First-principles data

Within HSE06 hybrid DFT, Ag1 Al1 Ba1 F6 [P312] (pressure: 1.5 GPa) is found to have a calculated band-gap energy of 5.10 eV.
Within HSE06@PBE, Hf2 N2 O1 [C2/m] is found to have a calculated band-gap energy of 3.22 eV.
Within GGA-PBEsol, Co1 Ga2 Hf6 [P6̄2m] (pressure: 4 GPa) is found to have a calculated band-gap energy of 0.00 eV.
AgLi2IrH6 [P-3m1] (-0.5% biaxial strain in the (0001) plane) was studied in HSEsol, where its calculated band-gap energy equals 2.89 eV.
Cs3 H4 Pd2 Rb1 [Amm2] was studied in LDA+SOC, where its calculated band-gap energy equals 0.99 eV.
Within CAM-B3LYP, C₁₀H₁₀Br₄N₂Zn [P2₁/c] (cell parameters taken from C₁₀H₁₀Cl₄N₂Zn) is found to have a calculated band-gap energy of 5.72 eV.
Al1 K1 S2 [C2] was studied in HSE06 hybrid DFT, where its calculated band-gap energy equals 4.37 eV.
Within GGA-PBEsol, Ge1 Li1 Lu1 Ni1 [F4̄3m] is found to have a calculated band-gap energy of 0.61 eV.
Within HSE06 hybrid DFT, Ag5 N1 O4 Se1 [P4/nmm] is found to have a calculated band-gap energy of 1.06 eV.
Experimentally, CuAl0.5Ga0.5Se2 (alloy) has a band gap of 2.21 eV (single crystal, 10 K, from A exciton series, wavelength-modulated reflectivity). Within HSE06 hybrid DFT, Al1 Cu2 Ga1 Se4 [Ama2] is found to have a calculated band-gap energy of 0.16 eV.
Within r2SCAN meta-GGA, Al1 Mg2 Si2 [Immm] (under uniaxial strain of +1.6% in the [010] direction) is found to have a calculated band-gap energy of 0.00 eV.
Measurements on Ca1 N2 Sn1 (R-3m) find a band gap of 2.3 eV (UV-vis diffuse reflectance). Ca1 N2 Sn1 [P4/nmm] was studied in r2SCAN meta-GGA, where its calculated band-gap energy equals 0.91 eV.
Within optB88-vdW, VCuGa2 [P4/mmm] is found to have a calculated band-gap energy of 0.00 eV.
Within r2SCAN meta-GGA, Ag1 Ru7 [Fmm2] (cell parameters taken from Co₇Ag) is found to have a calculated band-gap energy of 0.00 eV.
C15 HfW2 [Fd-3m] was studied in PBEsol+SOC, where its calculated band-gap energy equals 0.00 eV.
C₄H₆Cl₁₀Ge₄ [P1̄] (cell parameters taken from C₄H₆Cl₁₀Si₄) was studied in HSE06+D3, where its calculated band-gap energy equals 5.32 eV.